Comparing methods with experiment: melting point

### NaI (Fm-3m)
| source | value | notes |
|---|---|---|
| measured | 651 °C, or 924 K | thallium-activated |
| measured | 653 °C, or 926 K | NaCl type |
| DFT (r2SCAN) | 839.5 K | calculated |

### zinc-blende GaSb (F-43m)
| source | value | notes |
|---|---|---|
| measured | 985.15 K | - |
| DFT (r2SCAN) | 1083 K | calculated |

### cubic AlAs
| source | value | notes |
|---|---|---|
| measured | 1740 °C, or 2013 K | zincblende, under 1 atm As |
| measured | 1760 °C, or 2033 K | zincblende, congruent, approximate |
| DFT (r2SCAN) | 1952 K | calculated |

### CsCl-type NiBe
| source | value | notes |
|---|---|---|
| measured | 1472 °C, or 1745 K | - |
| DFT (r2SCAN) | 1919 K | calculated |

### matlockite-type BaFCl (P4/nmm)
| source | value | notes |
|---|---|---|
| measured | 1281 K | PbFCl type |
| measured | 1278 K | thermal analysis |
| DFT (r2SCAN) | 1164 K | calculated |

### LaAu2 (Imma)
| source | value | notes |
|---|---|---|
| measured | 1487 K | - |
| DFT (PBEsol) | 1268 K | calculated |

### wurtzite ZnO (P63mc)
| source | value | notes |
|---|---|---|
| measured | 1969 °C, or 2242 K | in air |
| measured | 2248 K | melting |
| measured | 1974 °C, or 2247 K | wurtzite |
| measured | 2250 K | hexagonal |
| DFT (r2SCAN) | 2015 K | calculated |

### B2 PdAl (Pm-3m)
| source | value | notes |
|---|---|---|
| measured | 1918 K | - |
| DFT (r2SCAN) | 1785 K | calculated |

### matlockite PbFCl
| source | value | notes |
|---|---|---|
| measured | 874 K | PbFCl type |
| measured | 608 °C, or 881 K | single crystal |
| measured | 606 °C, or 879 K | - |
| DFT (PBEsol) | 694.9 K | calculated |
| DFT (r2SCAN) | 795.5 K | calculated |

### α-Al
| source | value | notes |
|---|---|---|
| measured | 660.2 °C, or 933.4 K | 99.996% pure |
| measured | 660 °C, or 933 K | 99% purity |
| measured | 932 K | fcc |
| measured | 660.32 °C, or 933.47 K | ITS-90 scale |
| DFT (PBEsol) | 997.9 K | calculated |
| DFT (r2SCAN) | 1086 K | calculated |

### RbAu (Pm-3m)
| source | value | notes |
|---|---|---|
| measured | 771 K | - |
| DFT (r2SCAN) | 655.1 K | calculated |

### BaAl4 (I4/mmm)
| source | value | notes |
|---|---|---|
| measured | 1090 °C, or 1363 K | - |
| measured | 1097 °C, or 1370 K | - |
| DFT (PBEsol) | 1264 K | calculated |
| DFT (r2SCAN) | 1308 K | calculated |